At the HSE level, Pb2UP2O10 (#12) (remark: doubtful: it relaxed to a cell whose proportions differ from the given one's by over 8%) shows an atomic volume of 17.3 Å³/atom. As measured, Pb2UP2O10 (P-1) has a volume of 15.35 Å³/atom (diffraction).